GdAg2 (I4/mmm): theory against experiment

### Lattice constant c
| source | value | notes |
|---|---|---|
| PBE | 9.39 Å | calculated |
| revPBE | 9.506 Å | calculated |
| AM05 | 9.264 Å | calculated |
| vdW-DF2 | 9.572 Å | calculated |
| HSE06 | 9.339 Å | calculated |
| LDA | 9.108 Å | calculated |
| PBE0 | 9.331 Å | calculated |
| RPBE | 9.513 Å | calculated |
| r2SCAN+D3 | 9.254 Å | calculated |
| rVV10 | 9.425 Å | calculated |
| BEEF-vdW | 9.529 Å | calculated |
| PBEsol | 9.229 Å | calculated |
| HSE06+D3 | 9.164 Å | calculated |
| r²SCAN | 9.313 Å | calculated |
| lab | 9.296 Å | MoSi2 type, X-ray diffraction |
| lab | 9.352 Å | diffraction |

### Volume
| source | value | notes |
|---|---|---|
| r2SCAN+rVV10 | 21.33 Å³/atom | calculated |
| PBE | 22.37 Å³/atom | calculated |
| revPBE+D3 | 20.8 Å³/atom | calculated |
| PBEsol | 20.99 Å³/atom | calculated |
| HSE06 | 22.25 Å³/atom | calculated |
| AM05 | 21.1 Å³/atom | calculated |
| vdW-DF-cx | 21.17 Å³/atom | calculated |
| r2SCANh | 21.81 Å³/atom | calculated |
| LDA | 20.17 Å³/atom | calculated |
| r²SCAN | 21.75 Å³/atom | calculated |
| PBE0 | 22.2 Å³/atom | calculated |
| r2SCAN+D3 | 21.23 Å³/atom | calculated |
| revPBE | 23.07 Å³/atom | calculated |
| B3LYP | 23.29 Å³/atom | calculated |
| lab | 21.84 Å³/atom | diffraction |

### Lattice constant a
| source | value | notes |
|---|---|---|
| r²SCAN | 3.744 Å | calculated |
| AM05 | 3.696 Å | calculated |
| HSE06 | 3.78 Å | calculated |
| PBE+D3 | 3.701 Å | calculated |
| BEEF-vdW | 3.827 Å | calculated |
| r2SCAN+D3 | 3.71 Å | calculated |
| vdW-DF-cx | 3.706 Å | calculated |
| PBEsol | 3.693 Å | calculated |
| LDA | 3.646 Å | calculated |
| B3LYP | 3.864 Å | calculated |
| rVV10 | 3.794 Å | calculated |
| rev-vdW-DF2 | 3.744 Å | calculated |
| PBE0 | 3.778 Å | calculated |
| PBE | 3.781 Å | calculated |
| lab | 3.728 Å | MoSi2 type, X-ray diffraction |
| lab | 3.743 Å | diffraction |
| lab | 3.726 Å | C11 type |